DFT results

When Ga₂AlAs₃ [P3m1] (+3% (0001) biaxial strain) is calculated with PBEsol, the V/N is 24.1 Å³ per atom.
We ran LDA on diamond (carbon) (-1% [001] uniaxial strain) and found that its V/N is 5.5 Å³ per atom. In experiments on unstrained C (Fd-3m), the volume is 5.67 Å³/atom (diffraction).
We ran PBE+D3 on Mg₃ZnO₄ [P4/mmm] and found that its V/N is 9.5 Å³ per atom.
We ran PET-MAD-S 1.6 (machine-learned potential) on InAlP₂ [P4̄m2] (+0.8% (001) biaxial strain) and found that its V/N is 23.1 Å³ per atom.
We ran PET-MAD-S 1.6 (machine-learned potential) on TiPdCo₂Si₄ [Pm] (at 8 GPa) and found that its V/N is 12.2 Å³ per atom.
We ran SevenNet-0 (machine-learned potential) on Na₂MnZnSb₂ [P4̄m2] (+2% (001) biaxial strain) and found that its V/N is 25.5 Å³ per atom.
When Hf₂TiS₃Se₃ [P3m1] (+1.2% (0001) biaxial strain) is calculated with PBE+D3(BJ), the V/N is 22.1 Å³ per atom.
We ran Buckingham (force field) on titania(B) [C2/m] (-1.5% (001) biaxial strain) and found that its V/N is 11.7 Å³ per atom. In the lab, unstrained TiO2 (P42/mnm) shows a volume of 10.41 Å³/atom (diffraction).
When BaZn2PAs [P4mm] is calculated with PET-MAD-S 1.6 (machine-learned potential), the V/N is 26.0 Å³ per atom.
When HfTi₃N₄ [C2/m] (+1.5% (001) biaxial strain) is calculated with GFN1-xTB (tight binding), the V/N is 9.5 Å³ per atom.
We ran PBE on Cd4SnS3Te2 [I4mm] (at 0.5 GPa) and found that its V/N is 25.0 Å³ per atom.
We ran PBE on tetragonal Ruddlesden-Popper Sr₃Hf₂O₇ [I4/mmm] (+2.4% [110] uniaxial strain) and found that its V/N is 15.1 Å³ per atom.
When chalcopyrite-type ZGP is calculated with PBE, the V/N is 20.5 Å³ per atom. Measurements on it find a volume of 20.05 Å³/atom (diffraction).
When ZrV₃C₄ [R3̄m] is calculated with PET-MAD-S 1.6 (machine-learned potential), the V/N is 10.0 Å³ per atom.
When Pt₂Cu₃Al₅ [P4/mmm] is calculated with r²SCAN, the V/N is 13.6 Å³ per atom.
When TiSnS₄ [P3̄m1] is calculated with PBE+D3(BJ), the V/N is 20.5 Å³ per atom.
When W₇Nb [P4̄m2] is calculated with PET-OMat-S (machine-learned potential), the V/N is 16.7 Å³ per atom.
When La2O3 [P6/mmm] (started as P321) is calculated with PBE, the V/N is 23.1 Å³ per atom. In experiments on La2O3 (Ia-3), the volume is 18.62 Å³/atom (diffraction).
When HfZr₂TiN₄ [Imma] (Imma configuration, 62% heteroatomic pairs) is calculated with PBE, the V/N is 11.5 Å³ per atom.
We ran PBE+D3(BJ) on LiAgH2O2 [Pm] and found that its V/N is 10.5 Å³ per atom.
We ran PBEsol on Ta2MoCo9 [R3m] (+0.8% biaxial strain in the (0001) plane) and found that its V/N is 11.5 Å³ per atom.
We ran PBE on Pt₈GeSi₇ [Cm] and found that its V/N is 15.6 Å³ per atom.
We ran LDA on AlCu [P4/mmm] and found that its V/N is 12.6 Å³ per atom. Measurements on AlCu (C2/m) find a volume of 14.03 Å³/atom (diffraction).
We ran PBEsol on Sr₂HfTiO₆ [Pmm2] (+2.25% [100] uniaxial strain) and found that its V/N is 13.1 Å³ per atom.